[HSE06 + SOC] Cs2Zn3S4 [No. 72], valence-band holes: peak τ-scaled power factor σS²/τ at 600 K = 25 ×10¹⁰ W/(m K² s), peak τ-scaled power factor σS²/τ at 900 K = 35 ×10¹⁰ W/(m K² s)
[r²SCAN] Ga2GeO4 [No. 40]: square root of the a-axis mean-square displacement of O at 298 K = 0.121 Å, √⟨u_b²⟩ of O at 298 K = 0.115 Å, O c-axis RMS displacement at 298 K = 0.091 Å
[r²SCAN] Fr3BiF7 [No. 8]: E_form = -2.63 eV/atom
[r2SCAN+rVV10] cesium uranyl chloride [No. 12], at T = 300 K: lattice thermal conductivity (κ_l) along [100] = 0.56 W/(m K), lattice thermal conductivity along the b axis = 0.60 W/(m K), κ_L,c = 0.55 W/(m K)
[r2SCAN+rVV10 with HSE06 band edges] t-ZrO2(101)/6H SiC(0001)B interface: valence band discontinuity ΔE_v (positive if higher in ZrO2) = -3.36 eV, conduction band discontinuity ΔE_c (positive if higher in ZrO2) = -0.58 eV
[r2SCAN with HSE06 band edges] foordite tin niobate, Ti_Nb, growth conditions giving the lowest defect formation energy (remark: further charges may be stable): formation energy at the VBM for charge state -1 = 1.80 eV
[HSE06 + SOC] CaMgTe2 [R-3m]: relaxation-time-normalized electrical conductivity of the undoped crystal at 900 K = 1.4e-05 ×10¹⁸ per Ω m s
[r2SCAN with HSE06 band edges] Ba2HfO4 [No. 139], Cl_O, lattice site 4e (0, 0, 0.16), growth environment where the defect forms most readily (remark: further charges may be stable): formation energy with the Fermi level at midgap = 0.05 eV
[r²SCAN] AuGeP [No. 160], Au-197 Mossbauer data: quadrupole splitting ΔE_Q of Au = -6.24 mm/s, Au-site V_zz = -58.8 ×10²¹ V/m², η_Q(Au) = 0.00
[HSE] Ti3TeCl7 [No. 156]: largest absolute integrated magnetization in any Ti atomic sphere = 0.83 μB
[r2SCAN+rVV10 with HSE06 band edges] P31c Si3N4(10-10) on Fm-3m PbTe(110) (remark: this method missed its lab check): conduction band discontinuity ΔE_c (positive if higher in Si3N4) = 4.06 eV
[r²SCAN] Pt5Ga3 [No. 65]: lowest bulk plasmon energy = 17.46 eV, hyperbolic bandwidth = 0.00 eV
[G₀W₀@r2SCAN] LaOBr [P4/nmm], on the r2SCAN structure: computed energy gap = 6.20 eV; vs observed: optical gap 5.35 eV (powder, diffuse reflectance edge)
[r2SCAN + SOC] WCoNiRu [Pmmm]: orbital moment μ_L of W for b-axis magnetisation = -0.015 μB
[r2SCAN+U shifted to the HSE06 gap] NaV4O10 [No. 2]: index of refraction along b at a wavelength of 589 nm = 0.83, refractive index at 589 nm for light polarized nearly perpendicular to the ab plane = 2.20, RI at 589 nm (vibration direction 18° from a) = 2.50
[r²SCAN] MnAu4Al2 [No. 139], Au-197 Mossbauer data: quadrupole splitting ΔE_Q of Au = 1.10 mm/s, Au-site V_zz = 10.3 ×10²¹ V/m², η_Q(Au) = 0.24
[r²SCAN] amorphous indium-gallium-zinc-oxygen (14.3 at.% In, 14.3 at.% Ga, 14.3 at.% Zn and 57.1 at.% O), Mo_In, mean across sites (remark: the same calculation in HSE06 failed its lab check; a learned potential made the glass): ε(3+/2+) − E_v = 1.20 eV, ε(2+/+) − E_v = 1.79 eV
[r2SCAN + SOC] ScNbCoRu [No. 99]: magnetic anisotropy constant K = -0.14 MJ/m³, magnetocrystalline anisotropy (MCA) = -0.054 meV per magnetic atom
[DD-RSH-CAM] In3PO4 [No. 173], F_O, 6c (0.13, 0.55, 0.62): ε(+/0) − E_v = 0.92 eV, donor ionization energy (+/0) = 0.38 eV, acceptor ionization energy (0/−) = 0.93 eV, E_c − ε(0/−) = 0.37 eV
[r²SCAN] SrAsO3 [P1]: square root of the a-axis mean-square displacement of Sr at 298 K = 0.121 Å, √⟨u_b²⟩ of Sr at 298 K = 0.120 Å, Sr c-axis RMS displacement at 298 K = 0.096 Å, square root of the a-axis mean-square displacement of As at 298 K = 0.108 Å, √⟨u_b²⟩ of As at 298 K = 0.102 Å, As c-axis RMS displacement at 298 K = 0.101 Å
[r2SCAN+rVV10] AuSnSb2 [Cmmm], 197Au Mössbauer spectrum: quadrupole splitting ΔE_Q of Au = 1.19 mm/s, Au-site V_zz = 10.8 ×10²¹ V/m², η_Q(Au) = 0.51
[r²SCAN] Tl3IrF6 [No. 71]: Ir-site V_zz = 4.93 ×10²¹ V/m², η_Q(Ir) = 0.49, magnitude of the Ir quadrupole coupling constant = 97.3 MHz, maximum iridium nuclear quadrupole resonance (NQR) frequency = 50.6 MHz
[r2SCAN with HSE06 band edges] Ba4La3F17 [No. 1], Y_Ba, 1a site (0.43, 0.84, 0.7), most favorable growth conditions for the defect: formation energy with the Fermi level at midgap = -1.67 eV
[HSE06 + SOC] barium hexafluoroantimonate [No. 2], valence-band holes (remark: The holes are so heavy that they may hop rather than move in bands, which the calculation assumes): peak τ-scaled power factor σS²/τ at 600 K = 6.8 ×10¹⁰ W/(m K² s), peak τ-scaled power factor σS²/τ at 900 K = 6.5 ×10¹⁰ W/(m K² s)